Computed values

Al5Ta3 (Pmmm), +1% biaxial strain in the (001) plane | DFT-PBE | volume 17 Å³ per atom
Pt2HfSe6 (P-3m1), -0.5% uniaxial strain along [1-100] | PBE+D3(BJ) | calculated band gap 0.0 eV
C14 TiZn2 (P63/mmc) | DFT (LDA) (remark: doubtful: it includes the strain energy of another functional's geometry) | formation energy -0.2 eV per atom
TaMo2B6 (P6/mmm) | MACE-MPA-0 (machine-learned potential) | volume 9 Å³ per atom
Mn4Na4PAs3 (Pmm2) | DFT-PBE (remark: doubtful: it includes the strain energy of another functional's geometry) | formation energy -0.3 eV per atom
Ti3SnN4Cl4 (Cmm2) | DFT (LDA) (remark: doubtful: it includes the strain energy of another functional's geometry) | formation energy -1.4 eV per atom
Pd4LaCaGe4 (C2/m) | DFT-PBEsol | formation energy -0.8 eV per atom
ZrNb2SiO8 (Pmm2) | PET-OMat-S (machine-learned potential) | volume 11 Å³ per atom
GaPtMn (P63/mmc), -0.5% uniaxial strain along [1-100] | DFT-PBEsol | volume 14 Å³ per atom [experiment: unstrained GaPtMn (P63/mmc): volume 15.08 Å³/atom (diffraction)]
Sc2PbSnO6 (Pmn21) | MACE-MPA-0 (machine-learned potential) (remark: without LO-TO splitting) | highest zone-center phonon frequency 606 cm⁻¹
SnIn (Cmme), at 0.5 GPa | DFT-PBE (remark: without LO-TO splitting) | highest zone-center phonon frequency 87 cm⁻¹
4H-silicon carbide, started as P63mc (form 1) | DFT-PBEsol | volume 10 Å³ per atom [experiment: SiC (R3m): volume 10.33 Å³/atom (diffraction)]
SnGeSi4N8 (Pm) | HSE03 | calculated band gap 4.0 eV
AuGaCl4 (C2/m) | DFT (LDA) (remark: doubtful: it includes the strain energy of another functional's geometry) | formation energy -1.0 eV per atom
SrBaF4 (P4/mmm) | PET-MAD-S 1.6 (machine-learned potential) | shear modulus (Hill average) 32.30 GPa | Young's modulus (Hill average) 83.27 GPa | elastic constant C11 106.5 GPa | elastic constant C12 42.02 GPa | elastic constant C13 45.40 GPa | elastic constant C33 114.4 GPa
γ-tin nitride, at 9 GPa | DFT-PBEsol | mean electron effective mass 0.13 electron masses
δ-SnAu (P63/mmc), +3% biaxial strain in the (10-10) plane | PET-OMat-S (machine-learned potential) | energy relative to the unstrained cell 9.775 meV/atom | mean in-plane stress, positive in tension 2.054 GPa
anatase (titanium dioxide), +1.5% biaxial strain in the (001) plane | DFT-PBEsol | lattice constant a 3.829 Å | lattice constant c 9.349 Å | density 3.870 g/cm³ | mean distance to the nearest neighbour 1.950 Å | shortest distance from O to its first shell of neighbours 1.950 Å | longest distance from O to its first shell of neighbours 1.967 Å [experiment: unstrained TiO2 (anatase, I41/amd): a = 3.78, c = 9.51 Å (single crystal), density 3.894 g/cm³ (298 K)]
TaNbVN3 (Pm) | MACE-MPA-0 (machine-learned potential) | bulk modulus 322 GPa
Cu2O (Pn-3m), +3% uniaxial strain along [111], other dimensions held | MACE-MPA-0+D3(BJ) (machine-learned potential) (remark: without LO-TO splitting) | highest zone-center phonon frequency 600 cm⁻¹ [experiment: unstrained Cu2O (cuprite, Pn-3m): highest zone-centre phonon 605 cm⁻¹ (single crystal, infrared reflectance with Kramers-Kronig transformation)]
CrB-type nickel monoboride | PET-MAD-S 1.6 (machine-learned potential) | volume 8 Å³ per atom [experiment: volume 8.02 Å³/atom (diffraction)]
cesium fluoride, freestanding sheet | DFT (LDA) | hole mass (harmonic mean over directions) 1.143 m_e
GaInN2 (P3m1), -2.4% uniaxial strain along [1-100] | DFT-PBE (remark: doubtful: the gap is so narrow that the bands may be crossed or inverted) | calculated smallest direct gap 0.046 eV [experiment: In0.5Ga0.5N (alloy, wurtzite, P63mc): band gap 1.75 eV (film, 295 K, optical absorption)]
Zn5MgO6 (Cm), +3.6% uniaxial strain along [001] | DFT-PBE | lattice constant a 11.87 Å | lattice constant b 3.257 Å | lattice constant c 8.041 Å | density 4.956 g/cm³ | mean distance to the nearest neighbour 2.003 Å | shortest distance from O to its first shell of neighbours 1.987 Å
Mo3VRb2O12 (C2) | PBE+U | lattice constant a 12.09 Å | lattice constant b 7.593 Å | lattice constant c 7.168 Å | β of the conventional cell 122.3 °
AgZnPt2 (P4/mmm) | MACE-MPA-0 (machine-learned potential) | bulk modulus 153 GPa
Li2CuTeS3I (Cm), +2% biaxial strain in the (010) plane, other dimensions held | DFT-PBEsol | mean electron effective mass 0.39 electron masses
Cu3Au-type PbPt3 | PW91 (remark: doubtful) | mean Fermi velocity 2.892 10⁵ m/s
Mg3Se2S (Imm2) | DFT-PBE (remark: doubtful) | hole mass (harmonic mean over directions) 1.045 m_e
SnMgAs2 (Ima2) | MACE-MPA-0 (machine-learned potential) | volume 35 Å³ per atom
Zn2SeTe (Pm), -2.25% biaxial strain in the (001) plane, other dimensions held | DFT-PBE | mean electron effective mass 0.10 electron masses
Sr3P2As4I4 (P3m1) | AM05 | density of states within about 0.4 eV of the Fermi level 0.559 states/eV per atom